{"formula": "OsGa3", "sg": "P42/mnm, #136", "xc": "MACE-MPA-0 (machine-learned potential)", "volume [Å³/atom]": 18.2}
{"formula": "Sn2SbBr", "sg": "P-6m2, #187", "xc": "DFT-LDA", "volume [Å³/atom]": 30.3}
{"formula": "PbSn", "sg": "Pm-3m, #221", "xc": "MACE-MPA-0 (machine-learned potential)", "volume [Å³/atom]": 29.6}
{"formula": "YBi2O4Cl", "sg": "P4/mmm, #123", "expt.": "volume = 16.46 Å³/atom (diffraction)", "xc": "PET-OMat-S+D3(BJ) (machine-learned potential)", "volume [Å³/atom]": 16.6}
{"formula": "MgSnO2", "sg": "Imma, #74", "case": "uniaxial [010] strain of -3.6%", "xc": "PBE+D3(BJ)", "volume [Å³/atom]": 16.2}
{"formula": "Nb4Zn3Al6Si3", "sg": "Pmm2, #25", "case": "(010)-plane biaxial strain: -1%", "xc": "DFT (PBEsol)", "volume [Å³/atom]": 14.8}
{"formula": "B2 PtMn", "case": "pressurized to 10 GPa", "expt.": "PtMn (P4/mmm) at ambient pressure: volume = 13.79 Å³/atom (diffraction)", "xc": "DFT (PBE)", "volume [Å³/atom]": 14.4}
{"formula": "lonsdaleite germanium", "case": "(10-10)-plane biaxial strain: -1.6%", "expt.": "unstrained Ge (Fd-3m): volume = 22.64 Å³/atom (298 K, diffraction)", "xc": "GFN1-xTB (tight binding)", "volume [Å³/atom]": 23.9}
{"formula": "Ca2ZrHfO6", "sg": "Fm-3m, #225", "xc": "MACE-MPA-0 (machine-learned potential)", "volume [Å³/atom]": 14.1}
{"formula": "Zr2Ge2TeO", "sg": "P4mm, #99", "xc": "r2SCAN meta-GGA", "volume [Å³/atom]": 18.7}
{"formula": "B2 IrAl", "sg": "Pm-3m, #221", "xc": "r2SCAN+rVV10", "volume [Å³/atom]": 13.4}
{"formula": "InAl3P4", "sg": "R3m", "xc": "DFT (PBE)", "volume [Å³/atom]": 22.1}
{"formula": "gold diantimonide", "sg": "Fm-3m, #225", "expt.": "volume = 24.57 Å³/atom (diffraction)", "xc": "r2SCAN meta-GGA", "volume [Å³/atom]": 26.7}
{"formula": "Li3AgC2O6", "sg": "C2/m, #12", "case": "pressurized to 12 GPa", "xc": "SevenNet-0 (machine-learned potential)", "volume [Å³/atom]": 9.0}
{"formula": "Ti4GeSi7", "sg": "C2, #5", "case": "uniaxial [001] strain of +1%", "xc": "DFT (PBEsol)", "volume [Å³/atom]": 14.1}
{"formula": "LiNiSeTe", "sg": "R3m, #160", "case": "pressurized to 12 GPa", "xc": "PW91", "volume [Å³/atom]": 16.3}
{"formula": "Mg3CdF8", "sg": "Cmmm", "case": "+3% uniaxial strain along [100]", "xc": "PET-OMAD-S (machine-learned potential)", "volume [Å³/atom]": 12.3}
{"formula": "CaZrPd6B", "sg": "P4mm, #99", "xc": "PET-OMat-S (machine-learned potential)", "volume [Å³/atom]": 16.1}
{"formula": "CeYCo6B4", "sg": "P6/mmm, #191", "xc": "DFT (PBEsol)", "volume [Å³/atom]": 10.6}
{"formula": "Au2ClBr", "sg": "R-3m", "xc": "DFT-LDA", "volume [Å³/atom]": 20.3}
{"formula": "HfTiGe2", "sg": "Amm2, #38", "xc": "DFT (PBEsol)", "volume [Å³/atom]": 16.9}
{"formula": "KAg2TaS4", "sg": "I-42m, #121", "xc": "DFT (PBE)", "volume [Å³/atom]": 26.2}
{"formula": "hexagonal close-packed niobium metal", "expt.": "Nb (Im-3m): volume = 18.56 Å³/atom (diffraction)", "xc": "DFT-LDA", "volume [Å³/atom]": 17.6}
{"formula": "NbMoCN", "sg": "P3m1, #156", "xc": "MACE-MPA-0 (machine-learned potential)", "volume [Å³/atom]": 10.8}
{"formula": "Ba2TiSnO6", "sg": "P4/mmm, #123", "case": "(110)-plane biaxial strain: -1%", "xc": "DFT (PBE)", "volume [Å³/atom]": 13.7}
{"formula": "CoAg", "sg": "Pm-3m, #221", "xc": "EAM (force field)", "volume [Å³/atom]": 14.2}
{"formula": "Hg2Mg4Se5Te", "sg": "P3m1, #156", "xc": "SevenNet-l3i5 (machine-learned potential)", "volume [Å³/atom]": 29.4}
{"formula": "MgZnSiO4", "sg": "Imma, #74", "case": "(001)-plane biaxial strain: +1.6%", "xc": "rigid-ion Morse (force field)", "volume [Å³/atom]": 10.0}
{"formula": "CoNiCu2", "sg": "Imm2, #44", "case": "uniaxial [001] strain of +3%", "xc": "DFT (PBEsol)", "volume [Å³/atom]": 11.1}
{"formula": "zinc tin nitride", "sg": "R3m, #160", "xc": "DFT (PBE)", "volume [Å³/atom]": 14.1}
{"formula": "LuYO3", "sg": "P3m1, #156", "xc": "MACE-MPA-0 (machine-learned potential)", "volume [Å³/atom]": 13.3}
{"formula": "zinc-blende GaSb", "sg": "F-43m", "xc": "RPBE+D3", "volume [Å³/atom]": 29.6}